Computed values

[DFT-PBE] Bi3Sb (Cm), uniaxial [100] strain of +2.25%: cell volume per atom = 36.1 Å3/atom
[MACE-MPA-0 (machine-learned potential)] LaSc2N3 (P-3m1): cell volume per atom = 13.6 Å3/atom
[MACE-MPA-0 (machine-learned potential)] CrSi2 (I4/mmm): cell volume per atom = 11.8 Å3/atom; vs measured: CrSi2 (P6422): volume 12.02 Å³/atom (diffraction)
[PET-OMat-S (machine-learned potential)] FeNiB2 (Amm2), uniaxial [100] strain of -1.5%: cell volume per atom = 7.9 Å3/atom
[SevenNet-l3i5 (machine-learned potential)] HfZr4O10 (I4/m), under biaxial strain of +1% in the (100) plane: cell volume per atom = 11.4 Å3/atom
[PET-OMAD-S (machine-learned potential)] In5N2As3 (R3m): cell volume per atom = 22.7 Å3/atom
[DFT-PBE] Mn2OS (R-3m): cell volume per atom = 13.5 Å3/atom
[DFT-PBE] zinc-blende ZnTe, under biaxial strain of +1.5% in the (001) plane: cell volume per atom = 29.9 Å3/atom; vs measured: unstrained ZnTe (F-43m): volume 28.22 Å³/atom (diffraction)
[DFT-PBEsol] TaWAl6 (P4/mmm): cell volume per atom = 15.3 Å3/atom
[DFT-PBEsol] Al4NAs3 (R3m): cell volume per atom = 19.8 Å3/atom
[rigid-ion Morse (force field)] Zr2GeSiO8 (Cmm2): cell volume per atom = 10.8 Å3/atom
[vdW-DF-cx] Ta3VC4 (Pmmm): cell volume per atom = 10.6 Å3/atom
[WC] Pb2SSe (Pmm2) (remark: doubtful): cell volume per atom = 27.6 Å3/atom
[PBE+U] EuAl2B2O7 (R-3c): cell volume per atom = 14.4 Å3/atom
[PET-MAD-S 1.6 (machine-learned potential)] MgZnO2 (Pmc2_1), uniaxial [100] strain of +0.8%: cell volume per atom = 11.8 Å3/atom
[MACE-MPA-0 (machine-learned potential)] V4Zn5 (I4/mmm), under biaxial strain of +1.6% in the (001) plane: cell volume per atom = 14.1 Å3/atom; vs measured: unstrained V4Zn5 (I4/mmm): volume 14.22 Å³/atom (diffraction)
[DFT (LDA)] LaIrSi3 (I4mm), under biaxial strain of -1% in the (001) plane: cell volume per atom = 17.4 Å3/atom; vs measured: unstrained LaIrSi3 (I4mm): volume 17.99 Å³/atom (diffraction)
[DFT-PBE] NbV (Cmmm), under biaxial strain of +1.2% in the (010) plane: cell volume per atom = 16.0 Å3/atom
[r2SCAN+D3(BJ)] AlB7P8 (Pmm2): cell volume per atom = 17.1 Å3/atom
[DFT-PBEsol] GeSiO4 (Pc), uniaxial [010] strain of +1%: cell volume per atom = 15.4 Å3/atom
[MACE-MPA-0 (machine-learned potential)] ZrNb2CN2 (I4/mmm), under biaxial strain of +3% in the (110) plane: cell volume per atom = 12.2 Å3/atom
[PBE+D3(BJ)] 1T-TaS2 (P-3m1): cell volume per atom = 18.6 Å3/atom; vs measured: TaS2 (Fmm2): volume 35.06 Å³/atom (diffraction)
[DFT-PBEsol] TaNb2VO10 (P-4), under biaxial strain of -1.2% in the (001) plane: cell volume per atom = 13.3 Å3/atom
[DFT-PBE] ScCu2InO4 (P2/m), +1% biaxial strain in the (001) plane: cell volume per atom = 13.9 Å3/atom